Computed values

dipotassium sodium aluminum hexafluoride (Fm-3m, #225)
functional: DFT (PBEsol)
shear modulus (Hill average): 30.36 GPa
Young's modulus (Hill average): 75.81 GPa
elastic constant C11: 98.25 GPa
elastic constant C12: 26.26 GPa
elastic constant C44: 27.09 GPa

ordered InP0.75As0.25 (R3m, #160)
functional: PET-OMAD-S (machine-learned potential)
shear modulus (Hill average): 29.85 GPa
Young's modulus (Hill average): 77.21 GPa
elastic constant C11: 109.5 GPa
elastic constant C12: 42.24 GPa
elastic constant C13: 35.17 GPa
elastic constant C33: 116.3 GPa

rhombohedral tetraaluminium tricarbide
functional: PET-OMAD-S (machine-learned potential)
shear modulus (Hill average): 105.6 GPa
Young's modulus (Hill average): 260.1 GPa
elastic constant C11: 310.3 GPa
elastic constant C12: 132.0 GPa
elastic constant C13: 53.65 GPa
elastic constant C33: 355.9 GPa

antiperovskite Sc3BPb
functional: PET-OMAD-S (machine-learned potential)
shear modulus (Hill average): 68.40 GPa
Young's modulus (Hill average): 159.7 GPa
elastic constant C11: 191.8 GPa
elastic constant C12: 24.18 GPa
elastic constant C44: 59.70 GPa
Poisson's ratio (Hill average): 0.168

GaAl2N3 (P3m1)
functional: PET-OMAD-S (machine-learned potential)
shear modulus (Hill average): 109.3 GPa
Young's modulus (Hill average): 275.2 GPa
elastic constant C11: 367.1 GPa
elastic constant C12: 117.4 GPa
elastic constant C13: 85.75 GPa
elastic constant C33: 399.0 GPa

TiMoN (I41md)
functional: PET-OMat-S (machine-learned potential)
shear modulus (Hill average): 75.59 GPa
Young's modulus (Hill average): 201.9 GPa
elastic constant C11: 385.4 GPa
elastic constant C12: 163.0 GPa
elastic constant C13: 143.5 GPa
elastic constant C33: 236.0 GPa

rutile MgF2 (P42/mnm)
functional: DFT (PBEsol)
shear modulus (Hill average): 50.64 GPa
Young's modulus (Hill average): 129.6 GPa
elastic constant C11: 132.9 GPa
elastic constant C12: 88.55 GPa
elastic constant C13: 62.06 GPa
experimental value: shear modulus = 53.9 GPa, Young's modulus = 138 GPa (298 K), C11 = 140.8 GPa (single crystal, 300 K), C12 = 90 GPa (298 K, ultrasonic pulse superposition), C13 = 62 GPa (single crystal)

MoNb2 (P-3m1, #164)
functional: PET-MAD-S 1.6 (machine-learned potential)
shear modulus (Hill average): 38.37 GPa
Young's modulus (Hill average): 105.2 GPa
elastic constant C11: 178.9 GPa
elastic constant C12: 109.2 GPa
elastic constant C13: 116.5 GPa
elastic constant C33: 181.6 GPa

3C-aluminium nitride
functional: DFT (PBEsol)
shear modulus (Hill average): 119.7 GPa
Young's modulus (Hill average): 299.8 GPa
elastic constant C11: 288.4 GPa
elastic constant C12: 158.9 GPa
elastic constant C44: 180.4 GPa
highest zone-centre vibration of the computed cell: 703.7 cm⁻¹
experimental value: AlN (P63mc): shear modulus = 137 GPa (ceramic, 298 K), Young's modulus = 340 GPa (ceramic, 98% AlN)

AlCuAgTi (P4mm, #99)
functional: EAM (force field)
shear modulus (Hill average): 31.61 GPa
Young's modulus (Hill average): 85.94 GPa
elastic constant C11: 167.3 GPa
elastic constant C12: 66.83 GPa
elastic constant C13: 90.59 GPa
elastic constant C33: 104.2 GPa

BaScGeH (P-6m2)
functional: DFT (PBEsol)
shear modulus (Hill average): 28.18 GPa
Young's modulus (Hill average): 71.15 GPa
Poisson's ratio (Hill average): 0.262
longitudinal speed of sound in a polycrystal: 4.250 km/s
transverse speed of sound in a polycrystal: 2.413 km/s
elastic Debye temperature: 285.3 K

Heusler Ni2MgSb
functional: DFT-LDA
remark: doubtful: differences from other cells or methods may come from unequal k-meshes, smearings or other settings
shear modulus (Hill average): 50.19 GPa
Young's modulus (Hill average): 134.6 GPa
elastic constant C11: 174.3 GPa
elastic constant C12: 124.8 GPa
elastic constant C44: 80.18 GPa

wurtzite cadmium(II) telluride (P6_3mc, #186)
functional: Stillinger-Weber (force field)
shear modulus (Hill average): 15.35 GPa
Young's modulus (Hill average): 38.93 GPa
energy relative to the zinc blende structure: 0.00 meV/atom
Poisson's ratio (Hill average): 0.269
longitudinal speed of sound in a polycrystal: 2.894 km/s
transverse speed of sound in a polycrystal: 1.628 km/s
experimental value: CdTe (F-43m): shear modulus = 14.2 GPa, Young's modulus = 38 GPa (polycrystal, 298 K), Poisson's ratio = 0.4; CdTe (zincblende, F-43m): longitudinal speed of sound = 3.35 km/s, transverse speed of sound = 1.7 km/s (300 K)

half-Heusler SnCuMg
functional: PET-OMAD-S (machine-learned potential)
shear modulus (Hill average): 36.54 GPa
Young's modulus (Hill average): 92.86 GPa
elastic constant C11: 113.9 GPa
elastic constant C12: 44.28 GPa
elastic constant C44: 37.75 GPa
Poisson's ratio (Hill average): 0.271

zinc-blende GaN (F-43m)
functional: DFT (PBEsol)
shear modulus (Hill average): 106.4 GPa
Young's modulus (Hill average): 268.6 GPa
elastic constant C11: 270.4 GPa
elastic constant C12: 147.2 GPa
elastic constant C44: 153.3 GPa
highest zone-centre vibration of the computed cell: 668.0 cm⁻¹
experimental value: C11 = 285 GPa (4.7 K, picosecond acoustics); GaN (F-43m): Young's modulus = 293 GPa (film, Berkovich nanoindentation), C12 = 149 GPa (film, 515 nm, 295 K, surface Brillouin scattering), C44 = 157.7 GPa (film, 515 nm, 295 K, surface Brillouin scattering); GaN (P63mc): shear modulus = 123 GPa (isotropic average of measured elastic constants)

dilithium cyanamide (I4/mmm, #139)
functional: DFT (PBEsol)
shear modulus (Hill average): 15.77 GPa
Young's modulus (Hill average): 42.94 GPa
elastic constant C11: 63.27 GPa
elastic constant C12: 31.26 GPa
elastic constant C13: 43.68 GPa